First-principles data

With EV93, we obtain for PbCd4S3Se2 (C2/m) a theoretical minimum direct band gap of 1.462 eV. With PET-MAD-S 1.6 (machine-learned potential), we obtain for Ca2BN2H (#166) a lowest Γ-point phonon frequency excluding acoustic modes (imaginary reported as negative) of 71.54 cm-1. With MACE-MPA-0 (machine-learned potential), we obtain for Sb4GaNAs4 (#82) (remark: doubtful: it relaxed to a cell whose proportions differ from the given one's by over 8%) a lowest Γ-point phonon frequency excluding acoustic modes (imaginary reported as negative) of 17.07 cm-1. Calculations on the Sr-Ga compound SrGa2 (#141) with DFT-r2SCAN yield a density of electronic states g(E) within roughly 0.2 eV on either side of the Fermi level of 0.545 states/eV per atom, an orientationally averaged unscreened plasma frequency of 3.834 eV, an unscreened plasma energy in the basal plane of 4.214 eV, a Drude ħω_p (c-axis component) of 2.932 eV, a directionally averaged resistivity–mean free path product of 17.74 10⁻¹⁶ Ω m² and an in-plane ρ0 × λ (⊥ c) of 14.48 10⁻¹⁶ Ω m². With HISS, we obtain for ZnS (P3m1) (+2.4% biaxial strain in the (0001) plane, other dimensions held) a theoretical Eg of 3.68 eV. As measured, unstrained ZnS (phase not stated) has a band gap of 3.68 eV (300 K). With r²SCAN+SOC, we obtain for LuRhF6 (R-3) (remark: doubtful) a CBM effective mass of 1.92 m_e. With HSE06+D3(BJ), we obtain for VS2 (R3m) (-1.2% uniaxial strain along [1-100]) an average volume per atom of 16.1 Å^3/atom. Calculations on La2Al2Se3S (Cm) with DFT-HSE06 yield an average volume per atom of 24.1 Å^3/atom. Calculations on Ga4NP2As (#38) with DFT-r2SCAN yield a crystallographic density Dx of 4.835 g cm⁻³, an average nearest-neighbour interatomic distance of 2.177 Å, a lattice parameter a of 3.729 Å, a b lattice parameter of 7.500 Å, a unit-cell parameter c of 10.55 Å and an average distance from the Ga site to its first coordination shell of 2.250 Å. With DFT-r2SCAN, we obtain for the Hf-Zr-Nb-Mo compound HfZr2Nb6Mo3 (#65) a density of electronic states g(E) within roughly 0.4 eV on either side of the Fermi level of 1.119 states/eV per atom, a Voigt–Reuss–Hill shear modulus of 43.10 GPa, an E_Hill of 118.4 GPa, a largest normal-mode wavenumber at the simulation cell's Brillouin-zone center of 228.3 cm-1, a ΔH_mix relative to HfNb2Mo (P4/mmm) and ZrNb2Mo (P4/mmm) of 0.726 meV atom⁻¹ and an isotropic Poisson ratio (VRH) of 0.374. Calculations on the Sc-Zn-In compound ScZn2In (#123) with DFT-r2SCAN yield an in-plane ρ0 × λ (⊥ c) of 10.12 10⁻¹⁶ Ω m² and a product of resistivity and electron mean free path along the c direction of 8.103 10⁻¹⁶ Ω m². With vdW-DF3-opt2, we obtain for Hf4Ta4Se3S (I4mm) a density of electronic states g(E) within roughly 0.4 eV on either side of the Fermi level of 0.535 states/eV per atom. With DFT (LDA), we obtain for the Zr-Ga-In-Al compound ZrGaInAl (#47) a density of electronic states g(E) within roughly 0.2 eV on either side of the Fermi level of 0.393 states/eV per atom and an average vF of 6.569 10⁵ m/s. Calculations on Nb4Rh4Sn3Sb (niobium rhodium tin antimonide) (#215) (biaxially strained by +1% in the (111) plane) with DFT-r2SCAN yield an average volume per atom of 19.8 Å^3/atom. Calculations on the Sc-Ru-Ni compound Sc2RuNi (#123) (at a pressure of 20 GPa) with DFT-PBEsol (remark: without LO-TO splitting) yield an ω_max(Γ) of 373 cm-1. Calculations on rock-salt InN (#225) (-0.5% strain applied along the [111] axis) with DFT-r2SCAN (remark: without LO-TO splitting) yield an ω_max(Γ) of 286 cm-1. When InN (F-43m) is measured, the highest zone-centre phonon is 457 cm⁻¹ (film, Raman scattering).